Computed values

| Compound | Space group | System | Method | Theoretical band gap [eV] | measured |
|---|---|---|---|---|---|
| trigonal intermetallic CoRuCu | P3m1, trigonal | - | PBE | 0.00 | - |
| monoclinic Zr₄S₅Se₃ | Pm, monoclinic | - | r2SCAN | 0.68 | - |
| rhombohedral Al₂PAs | R3m, rhombohedral | -1% biaxial strain parallel to (0001) | rSCAN | 1.61 | - |
| B-Nb₂O₅ | - | uniaxial [010] strain of +2%, laterally clamped | PBEsol | 2.36 | unstrained Nb2O5 (Pbam): band gap = 3.35 eV (powder, diffuse reflectance) |
| trigonal Mg₄SeTe₃ | P3m1, trigonal | - | HSE06@PBE | 2.89 | - |
| Cu2InAl3 | Fmm2 | +2.25% shear strain between [001] and [010] | revPBE | 0.00 | - |
| trigonal In₆As₅Sb | P3m1, trigonal | - | r2SCAN | 0.00 | - |
| Hf₂Pt₂Se₃S₅ | - | isolated sheet, isotropic in-plane strain of +3% | HSE06@PBE | 1.91 | - |
| rhombohedral WS₂ | - | +1.2% [1-100]/[0001] shear strain | GW (G₀W₀@PBEsol) | 1.36 | unstrained WS2 (3R, R3m): optical gap = 2.07 eV |
| zinc-blende GaP | - | - | GW (G₀W₀@PBE) | 2.17 | band gap = 2.3 eV (zincblende, 300 K) |
| gamma-P₃N₅ | Imm2, orthorhombic | uniaxial strain ∥ [001]: -3.6% | HSE06@PBE | 4.24 | P3N5 (amorphous): optical gap = 5.1 eV (film, approximate value) |
| tetragonal Bi₂O₂S | I4/mmm, tetragonal | - | HSE06 | 1.51 | - |